First-principles data

Calculations on Fr4K2I5Br (C2/m) with DFT-PBEsol yield a V/N of 51.7 Å³/atom.
Calculations on As2 Br1 Ca4 I1 (R-3m, rhombohedral) with SevenNet-0 (machine-learned potential) yield a V/N of 30.3 Å³/atom.
In experiments on unstrained Co2C (Pnnm), the volume is 9.38 Å³/atom (diffraction). With DFT-HSE06, we obtain for Co2C (cobalt carbide) (Pnnm, orthorhombic) (uniaxial [100] strain of -1.2%) a V/N of 8.6 Å³/atom.
With DFT (LDA), we obtain for Zr3Si5 (zirconium silicide) (P-62m, hexagonal) a V/N of 16.0 Å³/atom.
With vdW-DF, we obtain for GaPOS3 (P1) (+2.4% uniaxial strain along [001]) a V/N of 22.5 Å³/atom.
Calculations on CoNi2Ga3 intermetallic (P4/mmm, tetragonal) (at 4 GPa) with DFT-r2SCAN yield a V/N of 11.5 Å³/atom.
Calculations on SrCaTi2O6 (Imm2) with mBEEF yield a V/N of 11.7 Å³/atom.
With DFT (LDA), we obtain for Na2LiTlI4 (sodium lithium thallium iodide) (Cmmm, orthorhombic) (-0.5% equibiaxial strain in (010)) a V/N of 30.8 Å³/atom.
Calculations on NaScCdF6 (P3) with r2SCAN+SOC yield a V/N of 11.0 Å³/atom.
Calculations on Na2ScInBr6 (R3) with r2SCAN+SOC yield a V/N of 31.7 Å³/atom.
When unstrained TaSe2 (P63/mmc) is measured, the volume is 21.58 Å³/atom (diffraction). Calculations on 2H-TaSe2 (P63/mmc, hexagonal) (uniaxial [1-100] strain of -1.6%) with rVV10 yield a V/N of 22.9 Å³/atom.
With DFT-HSE06, we obtain for CuAuV2O6 (copper gold vanadium oxide) (R3, rhombohedral) a V/N of 11.8 Å³/atom.
Calculations on Ta2PdAu3 intermetallic (P4mm, tetragonal) with DFT-HSE06 yield a V/N of 16.8 Å³/atom.
With vdW-DF, we obtain for S1 Se1 Sn1 Sr1 (P4/mmm, tetragonal) a V/N of 30.0 Å³/atom.
With DFT-r2SCAN, we obtain for Ru3Zn intermetallic (P-6m2, hexagonal) a V/N of 13.6 Å³/atom.
Experimentally, unstrained CrB4 (Immm) has a volume of 7.45 Å³/atom (diffraction). With DFT-r2SCAN, we obtain for CrB4 (chromium boride) (Immm, orthorhombic) (uniaxial [100] strain of -1.6%) a V/N of 7.3 Å³/atom.